| Formula | Symmetry | Case | Method | Remark | Result | experiment |
|---|---|---|---|---|---|---|
| B11 TiAg | #129 | - | PBE+rVV10L | - | D(E) averaged from about 0.2 eV below to about 0.2 eV above EF 0.472 states/eV per atom | - |
| Zr3Sn | Pm-3n | on the lattice of Nb3Sn | PBE | - | D(E) averaged from about 0.2 eV below to about 0.2 eV above EF 1.219 states/eV per atom | - |
| NbWGe4 | #123 | - | LDA (VWN) | - | D(E) averaged from about 0.2 eV below to about 0.2 eV above EF 0.310 states/eV per atom | - |
| omega-Ti | - | at p = 12 GPa | PBEsol | doubtful: the average over energy may be far from the value at the Fermi level itself, and can even change the other way | D(E) averaged from about 0.2 eV below to about 0.2 eV above EF 0.920 states/eV per atom | - |
| alpha-Sn | Fd-3m | at 4 GPa | PBE | - | D(E) averaged from about 0.2 eV below to about 0.2 eV above EF 0.040 states/eV per atom | - |
| L12 AuAg3 | #221 | - | PBE | - | D(E) averaged from about 0.2 eV below to about 0.2 eV above EF 0.312 states/eV per atom | - |
| VP | #194 | - | r²SCAN+SOC | - | D(E) averaged from about 0.2 eV below to about 0.2 eV above EF 0.947 states/eV per atom | - |
| fcc Cu | - | ε_biax = -1.5% in the (001) plane | r2SCAN | - | D(E) averaged from about 0.2 eV below to about 0.2 eV above EF 0.283 states/eV per atom; Fermi velocity averaged over the Fermi surface 11.44 10⁵ m/s; Drude plasma energy ħω_p averaged over directions 9.321 eV; in-plane Drude plasma frequency 9.310 eV; intraband plasma frequency ωp (E ∥ c) 9.343 eV; (ρλ)_avg over directions 6.504 10⁻¹⁶ Ω m² | unstrained Cu (Fm-3m): plasma energy = 8.88 eV (Drude fit to measured dielectric function), plasma energy = 8.76 eV (Drude fit to optical data), plasma energy = 8.8 eV (by fitting optical data) |